Computed values

revPBE predicts that chalcopyrite ZnGeAs2 [I-42d] has a longitudinal speed of sound of 4.56 km/s, a transverse speed of sound of 2.69 km/s and a Debye temperature of 305 K. Experiment gives ZnGeAs2 (I-42d) a transverse speed of sound of 2.73 km/s and a Debye temperature of 263 K (from elastic constants).
DFT-r2SCAN predicts that hcp holmium [P63/mmc] (remark: 4f moments left out) has a magnetic moment of 0.59 μB/atom. In the lab, Ho (P63/mmc) shows a saturation moment per atom of 10.34 μB (extrapolated to 0 K).
r²SCANh predicts that titanium(III) oxychloride [Pmmn] (remark: in its own antiferromagnetic order) has a magnetic moment of 0.00 μB/atom.
PET-OMat (a learned potential that was trained on PBE), at its own relaxed structure and not DFT's predicts that orpiment (As2S3) [P21/c] has a formation energy of -0.12 eV/atom. Measurements on As2S3 (P21/c) find a formation enthalpy of -83 kJ/mol (orpiment, single crystal, 298 K).
r²SCAN+U gives CoTiO3 [R-3] (remark: the highest of several in any direction; with HSE06's ε∞) a LO phonon at Γ of 774 cm⁻¹.
HSEsol gives EuKGeS4 [P21] a volume of 25.5 Å³/atom. When it is measured, the volume is 25.33 Å³/atom (167 K, diffraction).
r²SCAN-L predicts that polydymite (trinickel tetrasulfide) has a volume of 15.1 Å³/atom. As measured, Ni3S4 (Fd-3m) has a volume of 16.05 Å³/atom (diffraction).
DFT-PBEsol gives NaInTe2O6 [Pbca] a lattice constant a of 8.118 Å, a lattice constant b of 13.622 Å and a lattice constant c of 10.739 Å. When NaInTe2O6 (Pbca) is measured, a = 8.265, b = 13.568, c = 10.673 Å (298 K, diffraction, on the paper's own axes).
DFT-PBEsol gives erbium [P63/mmc] an elastic constant C33 of 95.1 GPa, an elastic constant C44 of 30.0 GPa and an elastic constant C66 of 30.5 GPa. When it is measured, the C33 is 84.7 GPa (hexagonal, single crystal, 298 K) and the C44 is 27.53 GPa (hcp, 300 K).
DFT-PBE predicts that CsCl-type TmAu [Pm-3m] has a lattice constant a of 3.553 Å. When it is measured, a = 3.516 Å (diffraction).
B3LYP predicts that phosphorus pentaselenide [P21/c] (remark: it relaxed far from the starting structure) has a volume of 81.2 Å³/atom. Experimentally, it has a volume of 26.97 Å³/atom (295 K, diffraction).
DFT-r2SCAN predicts that potassium trimolybdate [C2/c] (remark: of the electrons alone, at long wavelengths) has a refractive index of 1.77 and a birefringence of 0.0883.
RPBE gives chalcopyrite lithium indium telluride [I-42d] a lattice constant a of 6.642 Å and a lattice constant c of 12.970 Å. Experimentally, it has a = 6.419, c = 12.486 Å (tetragonal).
AM05 gives HgF [I4/mmm] a calculated band gap of 2.13 eV.
PBE0 predicts that Bi4Ge3O12 [I-43d] has an isotropic shear modulus of 44.0 GPa, an isotropic Young's modulus of 102 GPa, an isotropic Poisson's ratio of 0.157, an elastic constant C11 of 109 GPa, an elastic constant C12 of 19.6 GPa and an elastic constant C13 of 19.6 GPa. Experimentally, it has a C11 of 115.8 GPa (single crystal, 298 K) and a C12 of 27 GPa (single crystal, 298 K).
r²SCAN-L predicts that pyrite-type osmium ditelluride has a lattice constant a of 6.468 Å. Experiment gives it a = 6.37 Å (C2 (pyrite type)).